Computed values

CaY2Ge2 [#127] / PET-OMat-S (machine-learned potential) / B_0: 62 GPa
Fe [#225] / DFT (PBEsol) (remark: doubtful) / B_0: 314 GPa; vs experiment: Fe (α, Im-3m): bulk modulus 168 GPa (300 K)
In2GeSiO7 [#8] / SevenNet-l3i5 (machine-learned potential) / B_0: 132 GPa
IrNiGeSi [#6] / MACE-MPA-0 (machine-learned potential) / B_0: 170 GPa
RuNiAl2 [#123] / PET-OMat-S (machine-learned potential) / B_0: 171 GPa
TaSnSe4 [#164] / PBE+D3(BJ) / B_0: 41 GPa
Ti2AlN [P63/mmc] / DFT (PBE) / B_0: 156 GPa; vs experiment: bulk modulus 169 GPa (powder, synchrotron X-ray diffraction in a diamond anvil cell to about 50 GPa)
TiAgAl2 [#123] / DFT (PBE) / B_0: 109 GPa
Hg3S2Se [#156] / DFT (PBEsol) / B_0: 57 GPa
Th2ZnN3 [#71] / MACE-MPA-0 (machine-learned potential) / B_0: 143 GPa
ZrSiC2 [#156] / PET-MAD-S 1.6 (machine-learned potential) / B_0: 165 GPa
Mg2PBr [#156] / PET-MAD-S 1.6 (machine-learned potential) / B_0: 51 GPa
Li2PbIn [I4/mmm] / PET-MAD-S 1.6 (machine-learned potential) / B_0: 35 GPa
Hf3Ta2Ga3 [#193] / PET-OMat-S (machine-learned potential) / B_0: 140 GPa
rock-salt NaH / rev-vdW-DF2 / B_0: 23 GPa; vs experiment: bulk modulus 19 GPa (NaCl)
Fe4CoNi [Pm] / MEAM (force field) / B_0: 187 GPa
ReCrO4 [#71] / MACE-MPA-0 (machine-learned potential) / B_0: 208 GPa
Ba2SbTaO6 [#123] / MACE-MPA-0 (machine-learned potential) / B_0: 111 GPa
Cu [Fm-3m] / DFT (PBE) / B_0: 142 GPa; vs experiment: bulk modulus 140 GPa (fcc)
B4 MgSe / MACE-MPA-0 (machine-learned potential) / B_0: 48 GPa; vs experiment: MgSe (Fm-3m): bulk modulus 62.8 GPa (powder, energy-dispersive X-ray diffraction under pressure)
Ga5N4As [R3m] / PET-OMat-S (machine-learned potential) / B_0: 124 GPa
CdSiCTe [#156] / MACE-MPA-0 (machine-learned potential) / B_0: 51 GPa
Ba2VTaO6 [P4/mmm] / MACE-MPA-0 (machine-learned potential) / B_0: 143 GPa
Mg2PCl [P3m1] / DFT (PBE) / B_0: 49 GPa
HgBe3S3Se [#156] / MACE-MPA-0 (machine-learned potential) / B_0: 74 GPa
cubic perovskite CaTiO3 / DFT (PBE) / B_0: 175 GPa; vs experiment: CaTiO3 (orthorhombic perovskite, Pnma): bulk modulus 170.9 GPa (single crystal, single-crystal XRD equation of state)
Re [Fm-3m] / rSCAN / B_0: 395 GPa; vs experiment: Re (P63/mmc): bulk modulus 360 GPa (298 K)
ordered Sn0.5Ge0.5Se [#6] / DFT (PBEsol) / B_0: 46 GPa
WMoN2 [P-3m1] / PET-OMat-S (machine-learned potential) / B_0: 351 GPa
NiAs-type MgTe [#194] / DFT (PBEsol) / B_0: 50 GPa
Al7PAs6 [Imm2] / PET-OMat-S (machine-learned potential) / B_0: 69 GPa
wurtzite AlP [#186] / GFN1-xTB (tight binding) / B_0: 69 GPa; vs experiment: AlP (F-43m): bulk modulus 95 GPa